Computed values

| Crystal | Space group | Case | measured | Theory | Remark | Result |
|---|---|---|---|---|---|---|
| TaNbCo4 | F-43m | Hf substituting for Ta, 1 in 4 | - | LDA | doubtful: the run may have ended in a false, metastable or unconverged electronic or spin state | net spin magnetic moment per cell 1.012 Bohr magnetons; maximum spin magnetic moment on a single atom 0.066 Bohr magnetons |
| (1 0 0) Pb4SnSeTe4 surface | Imm2 | 4.6 Å film | - | PBE | - | calculated lowest direct bandgap 1.000 eV |
| ZrSnS4 | P2/m | 2D form, 2 layers | - | r2SCAN+D3(BJ) | - | electron affinity (EA) 6.35 eV |
| ordered W0.5Mo0.5 | - | (001) slab, about 9 Å thick ({110} on the underlying cubic axes), with Ta for the outermost Mo | - | PBEsol | - | work function 4.85 eV |
| BaCu2As2 | I4/mmm | (101) surface, 3.9 Å film | - | PBE | - | mean density of states in a window of roughly ±0.2 eV centred on EF 0.339 states/eV per atom |
| orthorhombic MgSiN2 | - | neutral missing Si atom, 32-atom cell | - | r2SCAN | - | net spin magnetic moment per cell 4 Bohr magnetons; maximum spin magnetic moment on a single atom 0.585 Bohr magnetons |
| GeHfSiO6 | P2 | - | - | PBE | - | average electron effective mass 0.69 m₀ |
| (1 0 0) perovskite CaRuO3 surface | - | 11.1 Å film | - | PBE | - | mean density of states in a window of roughly ±0.2 eV centred on EF 0.580 states/eV per atom; spin polarisation of the electronic states near the Fermi level -22.35 %; maximum spin magnetic moment on a single atom 1.213 Bohr magnetons |
| CaMgSe2 | P4/mmm | - | - | r2SCAN | - | average electron effective mass 0.29 m₀ |
| Hf2ZrSe6 | C2/m | sheet, 1 layer | - | LDA | - | electron affinity (EA) 5.36 eV |
| MnO | - | (110) film, about 9 Å thick | - | PBE | not the ground state | work function 3.44 eV |
| ScBi3O4Se2 | Amm2 | - | - | PBE | - | ρ 8.126 g cm⁻³; avg. NN distance rNN 2.388 Å; unit-cell parameter a 5.464 Å; cell length b 5.462 Å; cell parameter along the c axis 12.24 Å; mean bond length at the Bi site for 4-fold coordination 2.341 Å |
| AlIn2Ga3Sb6 | P31m | - | - | PET-OMAD-S (machine-learned potential) | - | Voigt–Reuss–Hill shear modulus 22.58 GPa; VRH-averaged elastic modulus E 58.02 GPa; max. Γ phonon freq. (computed cell) 304.6 cm^-1; InGaSb2–AlGaSb2 mixing energy (P3m1 endmembers as reference) -2.281 meV/atom; Hill-averaged Poisson ratio 0.285; Vickers hardness (empirical model) 3.409 GPa |
| (11-20) ordered CdS0.5Se0.5 surface | R3m | 6.4 Å film | - | PBEsol | doubtful: it includes the strain energy of another functional's geometry | γ_surf 0.40 J/m2 |
| WSiC2 | P3m1 | N substituting for C (next to 4 Si), 1 in 16 | - | r2SCAN | - | unit-cell parameter a 3.087 Å; cell parameter along the c axis 11.14 Å; average distance from the dopant site to its 4 nearest neighbors 1.932 Å; lattice volume change on a per-atom basis -0.796 % |
| Hf2N2ClBr | R3m | - | - | PBE | - | hole effective mass mh* harmonically averaged over directions 1.125 m₀ |
| CoTe2 | Pnnm | Ni substituting for Co, 1 in 8 | - | AM05 | - | mean density of states in a window of roughly ±0.4 eV centred on EF 0.711 states/eV per atom |
| ordered NbAs0.5P0.5 | Cm | Hf substituting for Nb (site 5 of 6), 5.56% Hf | - | PBEsol | - | mean density of states in a window of roughly ±0.4 eV centred on EF 0.304 states/eV per atom |
| Ga2PAs | R3m | neutral As interstitial, 32-atom cell | - | PBEsol | - | largest host-atom relaxation distance 1.620 Å |
| Zr2Fe | I4/mcm | - | a = 6.369, c = 5.591 Å (powder X-ray diffraction) | r2SCAN | - | unit-cell parameter a 6.224 Å; cell parameter along the c axis 5.749 Å; ρ 7.107 g cm⁻³; avg. NN distance rNN 2.697 Å; separation of the closest pair of atoms 2.697 Å |
| NiCu9 | P-6m2 | Ag substituting for Cu (site 1 of 5), 3.7% Ag | - | r2SCAN | - | unit-cell parameter a 2.531 Å; cell parameter along the c axis 20.86 Å; average distance from the dopant site to its 12 nearest neighbors 2.585 Å; lattice volume change on a per-atom basis 1.888 % |
| YIn2N3 | Immm | - | - | vdW-DF-C09 | - | average volume per atom 13.4 Å³/atom |
| Si2CGe | P6_3mc | P substituting for C, 1 in 8 | - | PBE | - | unit-cell parameter a 3.542 Å; cell parameter along the c axis 11.88 Å; average distance from the dopant site to its 4 nearest neighbors 2.381 Å; lattice volume change on a per-atom basis 4.790 % |
| alpha-Fe | - | - | a = 2.87 Å (298 K), density 7.87 g/cm³ (α) | PBEsol | - | unit-cell parameter a 2.786 Å; ρ 8.576 g cm⁻³; avg. NN distance rNN 2.413 Å; mean bond length at the Fe site for 8-fold coordination 2.413 Å |
| ordered Hf0.5Zr0.5O2 | P-4m2 | neutral missing Hf atom, 24-atom cell | - | PBEsol | - | calculated largest energy gap near the Fermi level 3.039 eV; calculated highest occupied to lowest unoccupied eigenvalue gap 0.131 eV |
| rock-salt TiN | Fm-3m | - | - | PBE | - | mean density of states in a window of roughly ±0.4 eV centred on EF 0.411 states/eV per atom |
| PtSSe | P-3m1 | neutral H in an interstitial position, 24-atom cell | - | vdW-DF-C09 | - | mean density of states in a window of roughly ±0.4 eV centred on EF 0.239 states/eV per atom |
| (1 0 0) Re2RuPtSi2 surface | Pmn2_1 | 7.9 Å film | - | RPBE | - | work function 4.83 eV |
| WP | P-6m2 | (11-20) surface, 9.6 Å film | - | PBEsol | - | avg. NN distance rNN 2.422 Å; separation of the film's two opposite outermost atomic planes 8.476 Å; separation of the closest pair of atoms 2.366 Å |
| (1 0 0) CoCu surface | C2/m | 12.1 Å film | - | PBEsol | - | mean density of states in a window of roughly ±0.2 eV centred on EF 0.923 states/eV per atom; spin polarisation of the electronic states near the Fermi level -62.36 %; maximum spin magnetic moment on a single atom 1.617 Bohr magnetons |
| orthorhombic tridymite (SiO2) | C222_1 | (1 1 0) slab, 4.4 Å film | SiO2 (amorphous): ionisation energy 9.4 eV | PBE+D3 | - | ionization potential 8.38 eV |
| SnTe2 | I4_1/amd | neutral missing Sn atom, 24-atom cell | - | r2SCAN | - | mean radial displacement of the defect's first coordination shell (positive outward) -0.389 Å; largest host-atom relaxation distance 1.387 Å |